Calculated properties

We ran DFT-LDA on Pb₃Ge₂Si (space group P3m1) and found that its density of states within about 0.2 eV of the Fermi level is 0.089 states/eV per atom, its shear modulus (Hill average) is 28.53 GPa, its Young's modulus (Hill average) is 71.74 GPa, its elastic constant C11 is 92.37 GPa, its elastic constant C12 is 31.24 GPa and its elastic constant C13 is 24.94 GPa. We ran PBE+D3(BJ) on InGaS2 (space group P3m1) and found that its formation energy is -0.65 eV per atom. We ran vdW-DF-cx on γ-TiAl (space group P4/mmm) and found that its resistivity times mean free path, ρλ (in the basal plane) is 8.207 10⁻¹⁶ Ω m² and its resistivity times mean free path, ρλ (along c) is 10.33 10⁻¹⁶ Ω m². We ran GGA-PBEsol on BaAg₂GeS₄ (space group I-42m) (+3% biaxial strain in the (001) plane, other dimensions held) and found that its energy relative to the unstrained cell is 17.63 meV/atom and its mean in-plane stress, positive in tension is 3.952 GPa. We ran GGA-PBE on Co₂FeAl (space group Cmmm) and found that its net magnetic moment is 1.20 μB per atom. When Co2FeAl (Fm-3m) is measured, the saturation moment per atom is 1.175 μB (polycrystal, 10 K, M-H loop). We ran LDA (VWN) on AuCu3-type YIn₃ (remark: doubtful) and found that its density of states within about 0.2 eV of the Fermi level is 0.467 states/eV per atom and its mean Fermi velocity is 6.688 10⁵ m/s. We ran GFN1-xTB (tight binding) on W₃MoS₂Se₆ (space group P3m1) (+2.4% uniaxial strain along [11-20], other dimensions held) and found that its calculated band gap is 0.99 eV. When Cs₂CdF₂Cl₂ (space group P4/mmm) is calculated with PET-MAD-S 1.6+D3(BJ) (machine-learned potential), the volume is 27.5 Å³ per atom. We ran GGA-PBEsol on IrCoAl₄ (space group Cmmm) (+0.75% uniaxial strain along [100]) and found that its calculated band gap is 0.00 eV. We ran rev-vdW-DF2 on Mg₂CdPbO₄ (space group P4mm) and found that its density is 5.865 g/cm³, its mean distance to the nearest neighbour is 2.103 Å, its lattice constant a is 4.001 Å, its lattice constant c is 7.643 Å and its mean distance from the Pb site to its 4 nearest neighbours is 2.329 Å. When ZrGePbO₆ (space group P2) is calculated with GGA-PBE (remark: doubtful: it includes the strain energy of another functional's geometry), the formation energy is -1.74 eV per atom. When a sheet of WMoTe4 is calculated with r²SCAN, the ionization potential is 4.93 eV.